DFT results

- rock salt TiN [Fm3̄m], uniaxially strained by +0.8% along [111]: GFN1-xTB (tight binding) cell volume per atom 9.2 Å³ per atom; vs observed: unstrained TiN (Fm-3m): volume 9.49 Å³/atom (diffraction)
- Au4 O3 S3 [C2], (001) biaxial strain, ε = +1%: DFT-LDA calculated min. direct gap 0.630 eV
- Al10 Nb1 W1 [P312], (0001) biaxial strain, ε = -0.75%: GGA-PBE E_strained − E_unstrained 1.435 meV/atom, avg. in-plane stress (+ = tension) -1.944 GPa
- In1 O4 Sc1 Zn1 [R3m]: GGA-PBEsol lattice parameter a 3.401 Å, unit-cell edge length c 26.43 Å, crystal density 5.443 g/cm3, ⟨dNN⟩ 2.029 Å, shortest In–neighbor distance in the first coordination shell 2.207 Å, maximum distance from In to its first-shell neighbors 2.234 Å
- double perovskite Ca₂TiSiO₆, uniaxially strained by +1.2% along [001]: GGA-PBE crystal density 3.972 g/cm3, ⟨dNN⟩ 1.979 Å, shortest Ti–neighbor distance in the first coordination shell 1.943 Å, maximum distance from Ti to its first-shell neighbors 1.971 Å, avg. transverse strain εT -0.315 %
- cubic perovskite SrRuO₃: GGA-PBEsol lattice parameter a 3.911 Å, crystal density 6.572 g/cm3, ⟨dNN⟩ 2.117 Å; vs observed: SrRuO3 (orthorhombic, Pnma): density 6.484 g/cm³
- 8H-SiC, uniaxially strained by -0.8% along [11̄00]: GGA-PBE lattice parameter a 3.078 Å, unit-cell edge length c 20.25 Å, crystal density 3.190 g/cm3, ⟨dNN⟩ 1.887 Å, shortest C–neighbor distance in the first coordination shell 1.886 Å, maximum distance from C to its first-shell neighbors 1.902 Å; vs observed: unstrained SiC (4-layer polytype, P63mc): density 3.19 g/cm³ (ceramic, sintered, mixed 4H/6H, powder with 0.22 wt% O); unstrained SiC (8H, P63mc): a = 3.078, c = 20.108 Å
- C1 N1 Nb1 Zr1 [P4/mmm], uniaxially strained by -0.5% along [001]: WC cell volume per atom 11.5 Å³ per atom
- Ga1 N7 Sc6 [C2/m]: GGA-PBEsol softest optical mode frequency at q = 0 (negative if unstable) 106.0 cm^-1
- Hf1 O6 Sr2 Zr1 [C2/m]: GGA-PBE calculated bandgap energy 3.79 eV
- Co1 Ge1 [Pnma]: GGA-PBE cell volume per atom 13.4 Å³ per atom
- Hf1 O2 [P4₂/nmc], uniaxially strained by +2% along [001], zero transverse strain: GGA-PBEsol ⟨dNN⟩ 2.060 Å, shortest Hf–neighbor distance in the first coordination shell 2.060 Å, maximum distance from Hf to its first-shell neighbors 2.060 Å